hybrid DFT (HSE06) gives rock-salt SrO (Fm-3m) (remark: without LO-TO splitting) a highest optical phonon frequency at Γ of 207 cm^-1. As measured, it has a highest zone-centre phonon of 227 cm⁻¹ (infrared dielectric response). DFT (PBE) predicts that ilmenite cobalt(II) titanate (remark: without LO-TO splitting) has a highest optical phonon frequency at Γ of 636 cm^-1. Measurements on it find a highest zone-centre phonon of 693 cm⁻¹ (ilmenite, single crystal, 300 K, polarized Raman scattering). AM05 gives 1T-vanadium diselenide (remark: it relaxed far from the starting structure; without LO-TO splitting) a highest optical phonon frequency at Γ of 371 cm^-1. r2SCAN+rVV10 predicts that fluorite-type strontium fluoride (remark: without LO-TO splitting) has a highest optical phonon frequency at Γ of 295 cm^-1. When SrF2 (Fm-3m) is measured, the highest zone-centre phonon is 383 cm⁻¹ (fluorite, 300 K). AM05 gives CdSiP2 (I-42d) (remark: without LO-TO splitting) a highest optical phonon frequency at Γ of 474 cm^-1. HSEsol predicts that Sn4As3 (#166) (remark: without LO-TO splitting) has a highest optical phonon frequency at Γ of 177 cm^-1. When Sn4As3 (R3m) is measured, the highest zone-centre phonon is 178 cm⁻¹ (single crystal, polarized Raman). r2SCAN+D3 gives scheelite-type calcium tungstate (remark: without LO-TO splitting) a highest optical phonon frequency at Γ of 928 cm^-1. Experiment gives it a highest zone-centre phonon of 911 cm⁻¹ (room-temperature Raman scattering). r2SCAN0 gives zinc-blende indium arsenide (remark: without LO-TO splitting) a highest optical phonon frequency at Γ of 219 cm^-1. In experiments on InAs (F-43m), the highest zone-centre phonon is 218.7 cm⁻¹ (zinc blende, 300 K, micro-Raman backscattering). vdW-DF3-opt2 predicts that RbClO3 (R3m) (remark: without LO-TO splitting) has a highest optical phonon frequency at Γ of 880 cm^-1. hybrid DFT (HSE06) predicts that Ca(OH)2 (P-3m1) (remark: without LO-TO splitting) has a highest optical phonon frequency at Γ of 3875 cm^-1. Experiment gives Ca(OH)2 (P-3m1) a highest zone-centre phonon of 3620 cm⁻¹ (Raman spectroscopy). DFT (PBE) gives orthorhombic potassium thioantimonate (remark: without LO-TO splitting) a highest optical phonon frequency at Γ of 362 cm^-1. As measured, it has a highest zone-centre phonon of 390 cm⁻¹ (powder, Raman). r2SCAN0 gives pyrochlore yttrium dititanate (#227) (remark: without LO-TO splitting) a highest optical phonon frequency at Γ of 821 cm^-1.